Simulation summary

Task: estimate the PET-MAD-S 1.6 (machine-learned potential) result for SnSiGe2 (R3m) (-2.4% uniaxial strain along [0001]).
Answer: ΔE vs. the undeformed cell 4.879 meV atom⁻¹ and uniaxial normal stress (compression negative) -2.645 GPa

Task: estimate the AM05 result for ZrHf3C4 (R-3m) (-0.75% axial strain in the [0001] direction).
Answer: density of states within about 0.2 eV of the Fermi energy 0.145 states/eV per atom

Q: What does r2SCAN+rVV10 give for WTaSSe3 (P3m1)?
A: The density of states within about 0.2 eV of the Fermi energy is 0.408 states/eV per atom.

Task: estimate the PBEsol result for Zn3SeTe2 (Imm2).
Answer: softest optical mode frequency at q = 0 (negative if unstable) 57.49 cm^-1

Q: What does PBE give for Sc2GeSiO7 (Cm)?
A: The formation energy is -2.83 eV atom⁻¹.

Task: estimate the PBE result for SnGe7Si4 (Cm).
Answer: average volume per atom 23.6 Å³/atom

Task: estimate the WC result for InAlN2 (R3m).
Answer: average volume per atom 13.1 Å³/atom

Task: estimate the PBE+D3(BJ) result for InAlAs2 (F-43m).
Answer: formation energy -0.30 eV atom⁻¹

Task: estimate the PBE result for LiSbSe2 (Cm).
Answer: average volume per atom 24.5 Å³/atom

Q: What does MACE-MPA-0 (machine-learned potential) give for a sheet of ZrHfS4 (uniaxially strained by +0.8% along a shortest lattice vector)?
A: The softest optical mode frequency at q = 0 (negative if unstable) is 49.34 cm^-1.

Task: estimate the PBE result for B-Nb2O5 (C2/c).
Answer: average volume per atom 12.4 Å³/atom
In the lab, it shows a volume of 11.91 Å³/atom (diffraction).

Task: estimate the PBEsol result for GaSc3N4 (R-3m) (-2.4% isotropic strain within the (0001) plane).
Answer: ΔE vs. the undeformed cell 20.82 meV atom⁻¹ and mean biaxial stress (tension positive) -13.20 GPa

Q: What does WC give for Sc2LuN3 (Immm)?
A: The average volume per atom is 11.8 Å³/atom.

Q: What does PET-MAD-S 1.6 (machine-learned potential) give for Hg3Cd4SeTe6 (R3m)?
A: The bulk modulus K is 39 GPa.

Q: What does AM05 give for GaAlIn2As3Sb (Amm2) (Amm2 ordering, 100% unlike pairs) (remark: doubtful: it includes the strain energy of another functional's geometry)?
A: The formation energy is -0.21 eV atom⁻¹.

Task: estimate the PBEsol result for NaYIr5Ag5 (Cmm2) (at 3 GPa).
Answer: average volume per atom 17.9 Å³/atom